Q: What does DFT (PBE) give for a (110)-oriented surface of alpha′-CoFe (16.1 Å film)?
A: The surface energy is 2.3 J/m2.

Task: estimate the DFT (PBE) result for Au4PbSiP4 [Amm2].
Answer: density 9.067 g/cm³, lattice constant a 10.99 Å and lattice constant b 3.268 Å

Q: What does r2SCAN meta-GGA give for the (11-20) surface of Ge4Si3C [R3m] (3.7 Å film)?
A: The mean distance to the nearest neighbour is 2.157 Å, the distance between the film's outermost nuclei is 2.744 Å and the shortest distance between two atoms is 1.817 Å.

Q: What does revPBE give for the (110) surface of SrMg [Pm-3m] (17.8 Å film)?
A: The work function is 2.7 eV.

Q: What does DFT (PBEsol) give for a (110)-oriented surface of rock-salt PbTe (11.4 Å film)?
A: The ionization energy is 4.6 eV.
As measured, PbTe (Fm-3m) has an ionisation energy of 4.9 eV (photoemission threshold).

Q: What does r2SCAN meta-GGA give for a neutral O vacancy (site 6 of 6) in ReWO6 [Cmmm] (24-atom cell)?
A: The mean outward shift of the defect site's first shell of neighbours is 0.151 Å and the largest shift of a host atom is 0.336 Å.

Q: What does DFT (PBEsol) give for a (0001)-oriented surface of AlGaO3 [R-3] (13.3 Å film)?
A: The ionization energy is 6.7 eV.

Task: estimate the DFT (PBEsol) result for a 2D sheet of Bi2Sb4Se9.
Answer: ionization energy 5.5 eV

Task: estimate the r2SCAN+rVV10 result for a 2D sheet of In2SeS [R3m] (4 layers) (remark: doubtful).
Answer: electron affinity 4.9 eV

Task: estimate the DFT (PBEsol) result for a (11-20)-oriented surface of HgCdSTe [P3m1] (8.7 Å film).
Answer: calculated band gap 1.0 eV

Task: estimate the DFT (PBE) result for a (110)-oriented surface of L21 InMnNi2 (6.4 Å film).
Answer: work function 4.5 eV

Task: estimate the DFT (PBEsol) result for a 2D sheet of hexagonal graphite (C) (2 layers) (remark: doubtful).
Answer: work function 4.4 eV
Experiment gives C (graphene, P63/mmc) a work function of 4.5 eV (monolayer, UPS).

Task: estimate the DFT (PBE) result for a (11-20)-oriented surface of AlInN2 [R3m] (6.7 Å film).
Answer: electron affinity 4.3 eV

Q: What does revPBE+D3(BJ) give for CuPt-ordered GaAlAs2?
A: The calculated smallest direct gap is 0.724 eV.

Task: estimate the HSE06@PBE result for a (010)-oriented surface of Ga2Al2P2AsSb [Cm] (6.0 Å film) (remark: doubtful: the step to a band edge, which was taken from another method's bands, may not hold here).
Answer: electron affinity 4.8 eV

Task: estimate the r2SCAN meta-GGA result for a neutral Ag vacancy in AgNb3 [P2/m] (32-atom cell).
Answer: mean outward shift of the defect site's first shell of neighbours -0.038 Å and largest shift of a host atom 0.191 Å

Q: What does r2SCAN meta-GGA give for a (100)-oriented surface of BiY2O2 [I4/mmm] (9.7 Å film)?
A: The density of states within about 0.2 eV of the Fermi level is 0.176 states/eV per atom.

Q: What does DFT (PBE) give for neutral antisite Ge on the In sublattice in PtIn6Ge2O9 [Fm-3m] (36-atom cell)?
A: The mean outward shift of the defect site's first shell of neighbours is -0.074 Å and the largest shift of a host atom is 0.312 Å.

Task: estimate the SevenNet-l3i5 (machine-learned potential) result for W2GeSi3 [Amm2] (remark: without LO-TO splitting).
Answer: top optical phonon 460 cm-1

Task: estimate the DFT (PBE) result for VTi3O8 [Cm].
Answer: bulk modulus 171 GPa

Q: What does optB88-vdW give for a 2D sheet of WNbS2Se2 [Cm] (1 layer)?
A: The energy of formation is -0.8 eV/atom.

Task: estimate the DFT (PBE) result for a (111)-oriented surface of antifluorite SnMg2 (7.8 Å film) (remark: doubtful: it includes the strain energy of another functional's geometry).
Answer: surface energy 0.4 J/m2

Task: estimate the PET-OMAD-S (machine-learned potential) result for the (11-20) surface of HfZrN2 [P-6m2] (6.3 Å film).
Answer: surface energy 2.5 J/m2

Q: What does DFT (PBEsol) give for a Cd-for-Ag substitution in chalcopyrite GaAgS2 (12.5% Cd) (remark: doubtful)?
A: The lattice constant c is 10.73 Å.